Compound	Space group	System	experiment	Theory	Calculated band gap E$_{g}$ [eV]
rhombohedral Sc$_{3}$GaO$_{6}$	R$\bar{3}$	-	-	DFT (PBE)	4.23
hexagonal MoP	-	at 4.5 gigapascals	MoP (P-6m2) at ambient pressure: band gap 0 eV (a metal, no gap)	DFT (PBE)	0.00